Compound  Symmetry  Case  Functional  Remark  Result  measured
monoclinic BaGaGeSb3  P2_1/m  -  r2SCAN meta-GGA  -  density of states within about 0.4 eV of the Fermi level 0.169 states/eV per atom  -
tetragonal LaAg2Si2  I4/mmm  As(Si) center, 1 of 10 replaced  GGA-PBEsol  -  density of states within about 0.4 eV of the Fermi level 0.254 states/eV per atom  -
rhombohedral Mg3MoO6  R3  Au(Mg) center (site 2 of 3), with 16.7% gold  PBEsol+U  -  net spin moment of the cell 0.999 μB; largest spin moment on one atom 0.374 μB  -
Na3ErCl6  P21/c  -  CHGNet 0.3.0 (machine-learned potential)  -  volume 25.8 Å³ per atom  volume 25.21 Å³/atom (diffraction)
orthorhombic SrEu3Mg4Bi8  Amm2  -  MACE-MPA-0 (machine-learned potential)  -  bulk modulus 34 GPa  -
cubic Ti3AlC  Pm-3m  Ga(Ti) center, 1 of 24 replaced  HSE06 hybrid DFT  -  substitution energy 2.03 eV  -
hexagonal Hf3Ti3CoSb2  P-62m  -  OFR2  -  energy of formation -0.46 eV per atom  -
CaPtGe  P-62m  -  PET-OMat-S (machine-learned potential)  -  lowest optical phonon at the zone centre (negative if imaginary) 61.98 cm⁻¹  -
tetragonal ordered Cd0.125Hg0.125Zn0.75Se  P-42m  neutral Se(i) center, 32 atoms per supercell, pure elements as reference  GGA-PBEsol  -  defect formation energy 1.83 eV  -
trigonal InGaAlSb3  P3m1  -  GGA-PBEsol  -  calculated gap between filled and empty levels 0.000 eV  -
trigonal Sr3Ti2RuO9  P-3m1  Rb(Sr) center (site 2 of 2), 1 of 6 replaced  PET-OMat-S (machine-learned potential)  -  substitution energy 3.59 eV  -
tetragonal Ti3VRh4  I4/mmm  -  r2SCAN meta-GGA  -  density 8.627 g/cm³; mean distance to the nearest neighbour 2.681 Å; lattice constant a 5.838 Å; lattice constant c 6.847 Å; mean distance from Ti to its 12 nearest neighbours 2.761 Å; mean distance from V to its 12 nearest neighbours 2.761 Å  -
orthorhombic ScHfPt4Si2  Amm2  neutral Hf(Pt) center (site 2 of 2), periodic cell with 32 atoms  r2SCAN meta-GGA  -  mean outward shift of the defect site's first shell of neighbours 0.085 Å; largest shift of a host atom 0.138 Å  -
TiSnSSe3  -  neutral S vacancy (3-fold site) in a sheet, 36-atom cell  r2SCAN meta-GGA  doubtful  work function 5.55 eV  -
cubic CrN  -  Mg(Cr) center, 1 of 16 replaced  r2SCAN meta-GGA  not the ground state; doubtful  net spin moment of the cell 43.46 μB  -
tetragonal Cr15Sb  I4_1/amd  dopants far apart  MS0  doubtful: it includes the strain energy of another functional's geometry  interaction energy of the pair (negative for attraction) 0.430 eV  -